First-principles data

## Ir5 Ru4 [I4/mmm]
DFT-HSE06 results
calculated band gap: 0.00 eV

## C2 Cl4 N3 P1 [Cmcm]
HSE06+D3 results
calculated smallest direct gap: 4.968 eV
hole mass (harmonic mean over directions): 1.851 m_e

## Ge1 S4 Sc2 [Fmmm]
DFT-PBEsol results
remark: doubtful: it relaxed to a cell whose proportions differ from the given one's by over 8%
volume: 19.4 Å³ per atom

## Bi1 I6 Mg1 Tl1 [P312]
optB88-vdW results
elastic constant C33: 25.54 GPa
elastic constant C44: 6.55 GPa
Poisson's ratio (Hill average): 0.393
longitudinal speed of sound in a polycrystal: 2.337 km/s
transverse speed of sound in a polycrystal: 0.982 km/s
elastic Debye temperature: 95.19 K

## Bi2 Cs1 Mg2 Rb1 [P4mm]
DFT-PBEsol results
shear modulus (Hill average): 11.42 GPa
Young's modulus (Hill average): 28.24 GPa
elastic constant C11: 44.15 GPa
elastic constant C12: 6.71 GPa
elastic constant C13: 10.41 GPa

## Zr2TiS6 [P-31m]
DFT (LDA) results
remark: without LO-TO splitting
highest zone-center phonon: 345 cm⁻¹

## As2 Nb1 Sn2 Ti1 [P4mm]
BEEF-vdW results
density of states within about 0.2 eV of the Fermi level: 0.372 states/eV per atom

## LaInSeTe [R3m]
DFT-PBEsol results
lowest optical phonon at the zone centre (negative if imaginary): 53.25 cm⁻¹
mean electronic relative permittivity: 10.47
long-wavelength refractive index (mean over directions): 3.236

## Mo4 Ta3 [I4mm]
r2SCAN-L results
density of states within about 0.2 eV of the Fermi level: 0.577 states/eV per atom

## zirconium germanate [P4/nbm], biaxial ε∥ = -1%, (001) plane
GW (G₀W₀@r2SCAN) results
calculated band gap: 5.57 eV

## C₁₆H₁₁ClO [P1], biaxial ε∥ = -0.5%, (001) plane
PET-MAD-S 1.6+D3(BJ) (machine-learned potential) results
volume: 10.1 Å³ per atom
lab value: unstrained C16H11ClO (P1): volume 10.22 Å³/atom (100 K, diffraction)

## SrCa3Ir2Ag2N2 [Pmma]
DFT-PBEsol results
formation energy: -0.58 eV per atom

## Pb2 S4 Sn1 Zn1 [Pmm2]
DFT-HSE06 results
remark: doubtful: it includes the strain energy of another functional's geometry
formation energy: -0.45 eV per atom

## Mg1 O3 V1 [R-3], FM
DFT-HSE06 results
formation energy: -2.69 eV per atom

## C₃H₉IPb [P2₁/m]
rVV10 results
density: 3.469 g/cm³
mean distance to the nearest neighbour: 1.324 Å
lattice constant a: 6.439 Å
lattice constant b: 8.159 Å
lattice constant c: 6.912 Å
β of the conventional cell: 91.41 °

## Al5 P1 Sb4 [I-4], external pressure of 3 GPa
DFT-PBEsol results
volume: 26.0 Å³ per atom

## Ag1 Au1 Fr1 K1 Te2 [P3m1]
DFT-HSE06 results
calculated smallest direct gap: 0.182 eV

## CaPb2Te3 [Immm]
DFT-PBEsol results
hole mass (harmonic mean over directions): 0.149 m_e

## Ag1 In1 Mg2 Sc4 [R-3m]
DFT-r2SCAN results
density of states within about 0.2 eV of the Fermi level: 0.808 states/eV per atom

## Ca3 P1 Sb1 [Pmmn], constrained to the Sr₃PSb lattice
DFT-PBEsol results
median energy of the optical transitions: 2.766 eV

## Cr1 Nb8 [I4/mmm]
DFT (LDA) results
density of states within about 0.2 eV of the Fermi level: 1.323 states/eV per atom

## Mg2GeS4 [P-3m1]
DFT-PBEsol results
formation energy: -1.00 eV per atom

## ReWCr10 [P-1], +3% biaxial strain in the (001) plane
DFT-r2SCAN results
density of states within about 0.4 eV of the Fermi level: 0.801 states/eV per atom
mean in-plane stress, positive in tension: 13.79 GPa

## Ag1 Ga3 Pd1 Rh1 Y3 [P-6], ε_[11-20] = +1.5%, uniaxial
DFT-r2SCAN results
lattice constant a: 7.369 Å
lattice constant c: 3.774 Å
density: 7.359 g/cm³
mean distance to the nearest neighbour: 2.761 Å
shortest distance from Pd to its first shell of neighbours: 2.817 Å
longest distance from Pd to its first shell of neighbours: 2.904 Å